h-boron nitride in #194, +2.4% biaxial strain in the (0001) plane by non-SCC DFTB+LJ (tight binding) -> calculated smallest direct gap 3.405 eV [observed: BN (hexagonal (layered), P63/mmc): smallest direct gap = 6.42 eV (film, 300 K, photocurrent excitation spectroscopy)]
YAlN2 in R-3m, on the lattice of ScAlN2 by HSE -> calculated smallest direct gap 2.912 eV
InGaSb2 in P3m1 by PET-OMat-S (machine-learned potential) -> bulk modulus 39 GPa
LaYO<sub>3</sub> (lanthanum yttriate) in #156, -0.75% uniaxial strain along [1-100] by PBE0 -> calculated smallest direct gap 6.772 eV
CsSnI<sub>2</sub>Br in #123, Pmmm order by GGA-PBE -> volume 47.5 Å³ per atom
wurtzite Si<sub>0.5</sub>Ge<sub>0.5</sub> in #186 by PBE+SOC -> energy relative to the Imm2 structure 19.92 meV/atom
titanium vanadium iodide (TiVI<sub>6</sub>) in #162, +1% uniaxial strain along [0001], other dimensions held by LDA (VWN) -> calculated band gap 0.00 eV
WMoSe3Te, sheet by RPBE (remark: doubtful) -> electron affinity 3.86 eV
strontium bismuth titanium oxide (SrBi<sub>2</sub>TiO<sub>6</sub>) in #155 by r²SCAN -> hole mass (harmonic mean over directions) 0.570 m_e
Ni<sub>5</sub>Co<sub>4</sub>Pd intermetallic in #83 by GGA-PBEsol -> density of states within about 0.2 eV of the Fermi level 1.404 states/eV per atom, spin polarisation near the Fermi level -78.81 %, largest spin moment on one atom 1.723 μB
Cu (copper) in #63 by SevenNet-l3i5 (machine-learned potential) -> energy relative to the P63/mmc structure 133.9 meV/atom
ordered NiSi<sub>0.25</sub>Ge<sub>0.75</sub> in #31, +3% uniaxial strain along [001], other dimensions held by LDA -> density of states within about 0.4 eV of the Fermi level 0.318 states/eV per atom, energy relative to the unstrained cell 7.343 meV/atom, uniaxial stress, positive in tension 6.330 GPa